MoVTa, film with its surfaces parallel to the (100) planes, film thickness ~8 Å, plane indexed on the ordered lattice
functional: HSE06
calculated VBM–CBM gap: 0.00 eV

HfBi2FeO6(010) surface [P2_1/c], thickness t = 6.0 Å
functional: PBEsol+DMFT
calculated VBM–CBM gap: 0.00 eV

CuNi2Te6 [C2/m]
functional: HSE06+D3(BJ)
calculated VBM–CBM gap: 0.00 eV

PdWNb6(100) surface [I4/mmm], thickness t = 11.4 Å
functional: HSE06
calculated VBM–CBM gap: 0.00 eV

Nb5Mo [Cmmm], (010) surface, 13.7 Å film
functional: LDA
calculated VBM–CBM gap: 0.00 eV

Cd2BeSeTe2 [Imm2]
functional: SCAN
calculated VBM–CBM gap: 1.17 eV

Ga5InTe4S2 [Cm], ultrathin sheet, number of layers: 2
functional: PBEsol+D3(BJ)
calculated VBM–CBM gap: 1.28 eV

AgYSSe(0001) surface [R-3m], thickness t = 10.9 Å
functional: GGA-PBEsol
calculated VBM–CBM gap: 1.57 eV

TiZrHf2N2 [Amm2]
functional: MS-PBEl
calculated VBM–CBM gap: 0.00 eV

Sn8InAlCu6Ca4 [I-42m]
functional: GGA-PBEsol
calculated VBM–CBM gap: 0.00 eV

Cd2SiGeP4 [I-4]
functional: LDA (VWN)
calculated VBM–CBM gap: 1.18 eV

Mn2SeSO8 [Amm2]
functional: PBEsol0
calculated VBM–CBM gap: 4.17 eV

Ni2TaTe2 [Pnma]
functional: HSE06+D3(BJ)
calculated VBM–CBM gap: 0.00 eV

CdInPS [R3m], (11-20) surface, 4.1 Å film
functional: AM05
calculated VBM–CBM gap: 2.26 eV

InSbTe3 [Pnma], ultrathin sheet, number of layers: 3
functional: BEEF-vdW
calculated VBM–CBM gap: 0.53 eV

CoEuGe3 [I4mm]
functional: HSE06
calculated VBM–CBM gap: 0.00 eV

HgCdAsBr [Pmma], ultrathin sheet, 1 monolayer
functional: LDA
calculated VBM–CBM gap: 1.26 eV

PbCs2Cl6(10-10) surface [P-3m1], thickness t = 6.3 Å
functional: HSE06
calculated VBM–CBM gap: 2.97 eV

GaRuSr(101) surface [P4/nmm], thickness t = 15.1 Å
functional: HSE06
calculated VBM–CBM gap: 0.00 eV

SrTe(10-10) surface [P6_3/mmc], thickness t = 15.9 Å
functional: HSE06
calculated VBM–CBM gap: 2.59 eV
experiment: bulk SrTe (Fm-3m): smallest direct gap = 3.6 eV (optical spectroscopy)

Al4Co3 [R3m]
functional: r²SCAN
calculated VBM–CBM gap: 0.00 eV

Rb4GeO4 [P-1]
functional: MS2
calculated VBM–CBM gap: 3.04 eV

Ba5Mg [P4/mmm], (110) surface, 6.1 Å film
functional: HISS
calculated VBM–CBM gap: 0.00 eV

AlAgAu4Mg2(11-20) surface [R-3m], thickness t = 6.8 Å
functional: HSE06
calculated VBM–CBM gap: 0.00 eV